(0001) rhenium surface (P63/mmc), 11.2 Å film
functional: GGA-PBE
DOS within ~0.2 eV of EF: 0.600 states/eV per atom

polar orthorhombic zirconia
functional: GGA-PBE
remark: doubtful: it includes the strain energy of another functional's geometry
formation energy per atom: -3.39 eV atom⁻¹
expt.: ZrO2 (phase not stated): formation enthalpy = -1098 kJ/mol (298.15 K)

indium arsenide, (110)-oriented slab, about 13 Å thick, with N for the outermost As
functional: r2SCAN+D3(BJ)-ATM
theoretical VBM–CBM gap: 0.00 eV

WMo3N4 (P-3m1), P substituting for N (next to 6 Mo), 1 in 16
functional: WC
DOS within ~0.4 eV of EF: 0.414 states/eV per atom

niobium tungsten sulfide (NbWS4) (P-6m2), substitutional P impurity at the S site (next to 3 W), 1 in 16
functional: SevenNet-0 (machine-learned potential)
remark: doubtful: it includes the strain energy of another functional's geometry
substitution energy: 0.82 eV

ordered PbS0.5Se0.5 (R-3m), substitutional Te impurity at the Se site, 1 in 7
functional: GGA-PBE
substitution energy: 0.48 eV

cobalt, (0001)-oriented slab, about 14 Å thick, with Fe for the outermost Co
functional: GGA-PBE
DOS within ~0.2 eV of EF: 1.207 states/eV per atom
spin polarization near EF: -68.27 %
largest local magnetic moment (spin contribution): 2.578 μB

CHf2N2Ti (P-3m1), substitutional Sn impurity at the Ti site, 1 in 4
functional: GGA-PBE
DOS within ~0.4 eV of EF: 0.361 states/eV per atom

B2NP (P3m1)
functional: revPBE
cell volume per atom: 9.0 Å³ per atom

barium aluminum silicide (BaAl2Si2) (Pnma), (010) facet, 8.5 Å film
functional: WC
valence band maximum below the vacuum level: 3.38 eV

(0001) hexagonal close-packed titanium surface, 13.8 Å film
functional: GGA-PBEsol
electron work function: 4.51 eV
expt.: work function = 4.45 eV ((0001) face)

AsNb6P5 (Cm), substitutional Ti impurity at the Nb site (site 4 of 6), 1 in 18
functional: GGA-PBEsol
remark: doubtful: it includes the strain energy of another functional's geometry
substitution energy: -0.20 eV